Simulation summary

GdRh2Al3 (P6/mmm, hexagonal) | r2SCAN | max. atomic moment 7.22 Bohr magnetons | magnetic polarization J 0.89 T | absolute spin polarisation at the Fermi level 17 % | E(lowest non-FM order) − E(FM) 22 meV per magnetic atom
MnF3 (C2/c) | HSE06 | max. atomic moment 3.26 Bohr magnetons | magnetic polarization J 0.00 T | E(lowest non-FM order) − E(FM) -1 meV per magnetic atom [experimental value: ordered moment 4 μB (monoclinic, for Mn, neutron diffraction)]
Mn3FeIr2 (I41md, tetragonal) | r2SCAN | max. atomic moment 3.60 Bohr magnetons | magnetic polarization J 0.00 T | absolute spin polarisation at the Fermi level 0.0 % | E(lowest non-FM order) − E(FM) -327 meV per magnetic atom
beta-Ti6Sn5 | r2SCAN (remark: the magnetic order is undecided) | max. atomic moment 0.40 Bohr magnetons | magnetic polarization J 0.00 T | absolute spin polarisation at the Fermi level 0.0 % | E(lowest non-FM order) − E(FM) -1 meV per magnetic atom
MnNi2Al3 (P-3m1, trigonal) | r2SCAN | max. atomic moment 3.36 Bohr magnetons | magnetic polarization J 0.00 T | absolute spin polarisation at the Fermi level 0.0 % | E(lowest non-FM order) − E(FM) -30 meV per magnetic atom
Ni8Sn (I4/mmm, tetragonal) | r2SCAN | max. atomic moment 0.66 Bohr magnetons | magnetic polarization J 0.47 T | absolute spin polarisation at the Fermi level 60 % | E(lowest non-FM order) − E(FM) 26 meV per magnetic atom
sodium manganate(VI) (Fd-3m, cubic) | r2SCAN+U | max. atomic moment 1.03 Bohr magnetons | magnetic polarization J 0.14 T | absolute spin polarisation at the Fermi level 100 % | E(lowest non-FM order) − E(FM) 31 meV per magnetic atom
Na4Ag3F8 (Cmmm) | r2SCAN (remark: the magnetic order is undecided) | max. atomic moment 0.37 Bohr magnetons | magnetic polarization J 0.06 T | absolute spin polarisation at the Fermi level 96 % | E(lowest non-FM order) − E(FM) 0.3 meV per magnetic atom
K2V(BO3)2 (R-3m) | r2SCAN+rVV10 (remark: the magnetic order is undecided) | max. atomic moment 0.83 Bohr magnetons | magnetic polarization J 0.09 T | E(lowest non-FM order) − E(FM) 0.0 meV per magnetic atom
RbRuOF4 (C2/m, monoclinic) | r2SCAN+rVV10 | max. atomic moment 1.29 Bohr magnetons | magnetic polarization J 0.00 T | E(lowest non-FM order) − E(FM) -264 meV per magnetic atom
AgSnF8 (Cc, monoclinic) | r2SCAN | max. atomic moment 0.36 Bohr magnetons | magnetic polarization J 0.00 T | E(lowest non-FM order) − E(FM) -1.9 meV per magnetic atom
NaHf2VF11 (C2/m) | r2SCAN+U | max. atomic moment 2.28 Bohr magnetons | magnetic polarization J 0.00 T | E(lowest non-FM order) − E(FM) -1 meV per magnetic atom
Gd4CON2 (R-3m, rhombohedral) | r2SCAN (remark: the magnetic order is undecided) | max. atomic moment 6.94 Bohr magnetons | magnetic polarization J 0.00 T | absolute spin polarisation at the Fermi level 0.0 % | E(lowest non-FM order) − E(FM) -3 meV per magnetic atom
RbFeSBr2 (Pbcm, orthorhombic) | r2SCAN+rVV10 | max. atomic moment 3.44 Bohr magnetons | magnetic polarization J 0.00 T | E(lowest non-FM order) − E(FM) -404 meV per magnetic atom
KEuPSe4 (P21/m) | r2SCAN+rVV10 (remark: the magnetic order is undecided) | max. atomic moment 6.84 Bohr magnetons | magnetic polarization J 0.41 T | absolute spin polarisation at the Fermi level 62 % | E(lowest non-FM order) − E(FM) 0.0 meV per magnetic atom
Ba2CoTeO6 (I4/mmm, tetragonal) | r2SCAN | max. atomic moment 2.51 Bohr magnetons | magnetic polarization J 0.00 T | E(lowest non-FM order) − E(FM) -44.1 meV per magnetic atom
MnCrO(PO4) (C2/c, monoclinic) | r2SCAN+U | max. atomic moment 4.19 Bohr magnetons | magnetic polarization J 0.26 T | E(lowest non-FM order) − E(FM) -87.2 meV per magnetic atom
MnCr2SbTe2 (P-3m1, trigonal) | r2SCAN | max. atomic moment 4.45 Bohr magnetons | magnetic polarization J 1.00 T | absolute spin polarisation at the Fermi level 100 % | E(lowest non-FM order) − E(FM) 69 meV per magnetic atom
RbFeS2 (C2, monoclinic) | r2SCAN+rVV10 | max. atomic moment 3.45 Bohr magnetons | magnetic polarization J 0.00 T | E(lowest non-FM order) − E(FM) -420 meV per magnetic atom [experimental value: RbFeS2 (C2/c): ordered moment 1.83 μB (for Fe)]
CuCr2O4(SO4)2 (P21/c) | r2SCAN (remark: the magnetic order is undecided) | max. atomic moment 1.73 Bohr magnetons | magnetic polarization J 0.00 T | E(lowest non-FM order) − E(FM) -16 meV per magnetic atom
Mn3O2F2 (Imma, orthorhombic) | r2SCAN+U | max. atomic moment 4.19 Bohr magnetons | magnetic polarization J 0.00 T | E(lowest non-FM order) − E(FM) -62 meV per magnetic atom
ferrous sulfide (Pnma, orthorhombic) | r2SCAN | max. atomic moment 3.13 Bohr magnetons | magnetic polarization J 0.00 T | absolute spin polarisation at the Fermi level 0.0 % | E(lowest non-FM order) − E(FM) -195.3 meV per magnetic atom [experimental value: FeS (P-62c): ordered moment 3.21 μB (for Fe)]
rhombohedral BFO | HSE06 | max. atomic moment 3.93 Bohr magnetons | magnetic polarization J 0.00 T | E(lowest non-FM order) − E(FM) -188 meV per magnetic atom [experimental value: ordered moment 3.7 μB (perovskite, for Fe, neutron diffraction); BiFeO3 (R3c): saturation magnetisation 0.01488 T (film, 298 K, weak ferromagnetism, maximum field 2387 kA/m)]
Na2Fe3Cl8 (R-3m, rhombohedral) | r2SCAN (remark: the magnetic order is undecided) | max. atomic moment 3.56 Bohr magnetons | magnetic polarization J 0.00 T | E(lowest non-FM order) − E(FM) -1 meV per magnetic atom